Q: What does SCAN give for AlIn3N2Sb2 (Cmm2, #35)?
A: The calculated E_g is 0.00 eV.

Task: estimate the PET-OMAD-S (machine-learned potential) result for Al4Ga2As3Sb3 (Cm, #8) (-0.75% biaxial strain parallel to (100)).
Answer: strain energy per atom 0.764 meV/atom and average in-plane stress (tensile positive) -0.636 GPa

Q: What does MACE-MPA-0 (machine-learned potential) give for SiC4 (R3m, #160) (+2% biaxial strain parallel to (0001))?
A: The mean atomic volume is 7.8 Å³ per atom.

Q: What does DFT-r2SCAN give for Si2CGe (I-42d, #122) (+1% biaxial strain parallel to (001))?
A: The directional harmonic mean hole mass ⟨1/m_h*⟩⁻¹ is 0.486 m₀, the strain energy per atom is 2.297 meV/atom and the average in-plane stress (tensile positive) is 2.493 GPa.

Q: What does PBE+D3(BJ) give for ideal β-cristobalite germanium dioxide (-2% biaxial strain parallel to (110))?
A: The calculated E_g is 2.61 eV.
In the lab, unstrained GeO2 (rutile, P42/mnm) shows a band gap of 4.68 eV (10 K, optical absorption).

Task: estimate the PBE+D3(BJ) result for zincblende boron phosphide (F-43m, #216) (-0.5% uniaxial deformation along [111]).
Answer: mean atomic volume 11.4 Å³ per atom
In the lab, unstrained BP (F-43m) shows a volume of 11.68 Å³/atom (diffraction).

Q: What does DFT-PBEsol give for Cu2In2S3Se (C2) (-0.5% biaxial strain in the (001) plane)?
A: The lattice parameter a is 12.42 Å, the unit cell dimension b is 5.526 Å, the cell length c is 5.582 Å, the volumetric mass density is 5.141 g/cm^3, the nearest-neighbor distance averaged over all atoms is 2.343 Å and the minimum distance from Cu to its nearest neighbors is 2.268 Å.

Task: estimate the DFT-PBEsol result for La2TiNiS6 (Fm-3m).
Answer: mean atomic volume 19.1 Å³ per atom

Task: estimate the DFT-PBE result for VNbO4 (Cmmm, #65).
Answer: near-Fermi-level density of states (DOS, window half-width ≈ 0.2 eV) 0.557 states/eV per atom, DOS spin polarization near E_F 84.48 % and highest spin moment of any atom 1.597 μB

Q: What does DFT-PBE give for MgZnO2 (P3m1) (-1% biaxial strain in the (0001) plane)?
A: The low-frequency dielectric constant is 7.7.

Q: What does DFT-r2SCAN give for GaInSeTe (Ima2, #46)?
A: The longest Te bond length in the first coordination shell is 2.833 Å.

Task: estimate the PET-OMat-S (machine-learned potential) result for Li2TlPb (Fm-3m).
Answer: G_VRH 14.61 GPa, polycrystalline Young's modulus (Hill) 37.82 GPa, C11 48.26 GPa, C12 21.86 GPa, C44 15.63 GPa and ν (Hill average) 0.294

Q: What does PET-OMAD-S (machine-learned potential) give for AuInLi6S4 (R-3, #148)?
A: The mean atomic volume is 17.9 Å³ per atom.

Task: estimate the HSEsol result for a 2D sheet of ordered Sb2S1.5Te1.5 (remark: doubtful).
Answer: VBM depth below vacuum 6.26 eV

Q: What does DFT-r2SCAN give for TiNb (R-3m)?
A: The near-Fermi-level density of states (DOS, window half-width ≈ 0.2 eV) is 1.476 states/eV per atom and the Fermi velocity averaged over the Fermi surface is 4.158 10⁵ m/s.

Task: estimate the DFT-PBEsol result for MgZnSe2 (P63mc) (+3.6% biaxial strain in the (0001) plane).
Answer: mean atomic volume 26.0 Å³ per atom

Task: estimate the PET-OMat-S (machine-learned potential) result for Zr3CN (R3c, #161) (+3% biaxial strain parallel to (0001)).
Answer: strain energy per atom 27.53 meV/atom and average in-plane stress (tensile positive) 9.646 GPa

Q: What does r2SCAN+rVV10 give for Cu2PI (P-6m2, #187)?
A: The near-Fermi-level density of states (DOS, window half-width ≈ 0.4 eV) is 0.364 states/eV per atom.

Q: What does PET-OMat-S (machine-learned potential) give for VRu2HfO8 (P-4m2, #115)?
A: The bulk modulus is 168 GPa.

Q: What does DFT-PBEsol give for InKP2S7 (C2, #5)?
A: The m_e* is 1.33 m₀.

Q: What does AM05 give for Nb2VCN2 (P3m1, #156) (cell parameters taken from TiNb2CN2)?
A: The near-Fermi-level density of states (DOS, window half-width ≈ 0.2 eV) is 0.578 states/eV per atom.

Task: estimate the MEAM (force field) result for Co3Pd2 (R-3m, #166) (+0.8% biaxial strain parallel to (001)).
Answer: strain energy per atom 1.632 meV/atom and average in-plane stress (tensile positive) 2.474 GPa

Task: estimate the DFT (LDA) result for Li2TaNbO6 (R-3) (+1.6% uniaxial strain along [0001]).
Answer: strain energy per atom 1.720 meV/atom and uniaxial stress σ (positive in tension) 3.711 GPa

Task: estimate the DFT-r2SCAN result for PbSrCl4 (R-3m, #166) (remark: doubtful).
Answer: directional harmonic mean hole mass ⟨1/m_h*⟩⁻¹ 1.143 m₀

Task: estimate the DFT-PBEsol result for a sheet of NbSe2.
Answer: formation enthalpy -0.86 eV/atom

Task: estimate the rVV10 result for PbLaPI2 (P-6m2, #187).
Answer: near-Fermi-level density of states (DOS, window half-width ≈ 0.2 eV) 0.234 states/eV per atom

Q: What does DFT-PBE give for Sn2TiS6 (P-3m1, #164)?
A: The directional harmonic mean hole mass ⟨1/m_h*⟩⁻¹ is 0.885 m₀.

Task: estimate the PBE+U result for Na4SbCoO5 (Cmcm, #63).
Answer: formation enthalpy -1.54 eV/atom

Q: What does MACE-MPA-0 (machine-learned potential) give for ordered Cd0.5Hg0.5S (P3m1, #156)?
A: The mean atomic volume is 26.7 Å³ per atom.

Q: What does RPBE give for a sheet of Ge2TeSe (+1% uniaxial strain along a shortest lattice vector)?
A: The directional harmonic mean hole mass ⟨1/m_h*⟩⁻¹ is 0.215 m₀.

Q: What does DFT-HSE06 give for MgPbSe2 (R-3m, #166)?
A: The calculated E_g is 1.23 eV.

Task: estimate the PET-OMat-S (machine-learned potential) result for GaFe3N (Pm-3m, #221) (remark: without LO-TO splitting).
Answer: maximum zone-center phonon frequency (no LO-TO splitting) 582 1/cm